Computed values

Formula  Space group  Case  Theory  Remark  Result  observed
RuHfN  P4/nmm  -  GGA-PBEsol  -  resistivity–mean free path product in the basal plane 7.531 10⁻¹⁶ Ω m²; out-of-plane (c-axis) ρλ product 49.50 10⁻¹⁶ Ω m²; Poisson's ratio (Voigt–Reuss–Hill average) 0.266; polycrystalline P-wave velocity 6.089 km/s; isotropic aggregate VS 3.440 km/s; θD from the mean sound velocity 493.0 K  -
InAg2  C2/c  -  GGA-PBEsol  -  λe-ph 0.307; electron mean free path (EMFP) at 300 K 16.85 nm  -
Sn3Co6Zr2Hf  Immm  -  r2SCAN+rVV10  -  atomic volume 15.1 A^3/atom  -
AlGaMgSeS2Te  P1  -  r2SCAN+SOC  -  atomic volume 25.6 A^3/atom  -
GaCuMgSr  R3m  -  r²SCAN  -  atomic volume 24.4 A^3/atom  -
Cu3Au-type Pt3Ti  -  -  r²SCAN  without LO-TO splitting  ω_max(Γ) 172 cm-1  -
Hg5S3SeTe  R3m  -  r²SCAN  -  density ρ 7.604 g cm⁻³; average nearest-neighbor distance ⟨dNN⟩ 2.612 Å; a 4.314 Å; cell parameter along the c axis 53.07 Å; average of the 4 shortest interatomic distances from the Hg site 2.650 Å  -
Cd2ZnMgTe4  Pm  -  r²SCAN  -  harmonic average of the effective mass of holes over crystal directions 0.337 m0; max. Γ phonon freq. (computed cell) 257.4 cm-1; alloy formation enthalpy from the Pmc21 parent compounds MgCdTe2 and ZnCdTe2 5.288 meV per atom  -
AuRb2I  R-3m  -  BLYP  without LO-TO splitting  ω_max(Γ) 75 cm-1  -
Ta2NbCN2  Pm  +4.5% shear strain between [100] and [010]  r²SCAN  -  D(E) averaged from about 0.2 eV below to about 0.2 eV above EF 0.216 states/eV per atom; strain energy per atom 11.04 meV per atom; shear stress component 6.726 GPa  -
MgCd5Ir4Ag2  I4/mmm  -  SevenNet-0 (machine-learned potential)  doubtful: it relaxed to a cell whose proportions differ from the given one's by over 8%  max. Γ phonon freq. (computed cell) 273.4 cm-1; alloy formation enthalpy from the P4/mmm parent compounds Mg3Ir2Ag and Cd3Ir2Ag -12.64 meV per atom  -
Cd4BeS4Se  R3m  -  MACE-MPA-0 (machine-learned potential)  -  frequency of the lowest Γ-point optical mode (negative values denote imaginary frequencies) 21.51 cm-1  -
ZnBe4Se5  R3m  -  GGA-PBEsol  -  θD from the mean sound velocity 398.0 K  -
CsClF6  R-3  -  PBEsol+D3(BJ)  -  atomic volume 16.5 A^3/atom  -
MnAl3  Pm-3m  at 12 GPa  HISS  -  calculated VBM–CBM gap 0.00 eV  MnAl3 (phase not stated) at ambient pressure: band gap = 0 eV (metallic, no gap)
Sn4SSeTe2  R3m  -  HSE06  -  calculated minimum direct energy gap 0.392 eV  -
BeZnSe2  I-42d  shear strain of +4.5% between the [110] and [001] directions  PBEsol+D3  -  strain energy per atom 6.327 meV per atom; shear stress component 2.375 GPa  -
Sr2CN2F2  P-3m1  +1% [1-100] uniaxial strain, lateral dimensions fixed  HISS  -  calculated minimum direct energy gap 5.534 eV; strain energy per atom 0.520 meV per atom; axial stress under uniaxial loading (tensile positive) 0.990 GPa  -
Cu2Pt3  P-3m1  -  HSE06  without LO-TO splitting  ω_max(Γ) 228 cm-1  -
Ag7Si  Fm-3m  -  r²SCAN  without LO-TO splitting  ω_max(Γ) 180 cm-1  -
Mg3GeO  Pm-3m  -  SOGGA  without LO-TO splitting  ω_max(Γ) 429 cm-1  -
In2NP  P3m1  biaxially strained by +1.5% in the (0001) plane  HSE06  -  calculated VBM–CBM gap 0.00 eV  -
VMoS4  Amm2  -  optB88-vdW  -  D(E) averaged from about 0.2 eV below to about 0.2 eV above EF 0.548 states/eV per atom  -
MgCaSeS  Amm2  -  GGA-PBEsol  -  formation energy per atom -1.64 eV atom⁻¹  -
Bi2OS2  Ibam  -  rev-vdW-DF2  -  calculated VBM–CBM gap 1.42 eV  Bi2OS2 (P4/nmm): optical gap = 0.99 eV (from a Tauc plot that assumes a direct transition, at an unstated temperature, by diffuse reflectance, on a powder)
graphite (C)  P6_3/mmc  +2% [1-100] uniaxial strain, lateral dimensions fixed  HSE06  -  calculated VBM–CBM gap 0.00 eV  unstrained C (graphite, P63/mmc): band gap = 0.0 eV (0 K)
AlTl2NaF6  Fm-3m  -  r²SCAN  -  conduction-band effective mass 0.47 m0  -
Nb3HfSi2C6  P3m1  cell parameters taken from HfTi3Si2C6  HSE06  -  calculated VBM–CBM gap 0.00 eV  -
CdK2SiS4  I-42m  -  GGA-PBEsol  -  θD from the mean sound velocity 246.0 K  -
ZnMg4S5  R-3m  -  GGA-PBEsol  -  bulk elastic modulus 82 GPa  -
CdMgLi2Sb2  P-4m2  -  HSE06  -  calculated VBM–CBM gap 1.59 eV  -
Nb3Se2Te4  P3m1  -  r²SCAN  doubtful: it includes the strain energy of another functional's geometry  formation energy per atom -0.65 eV atom⁻¹  -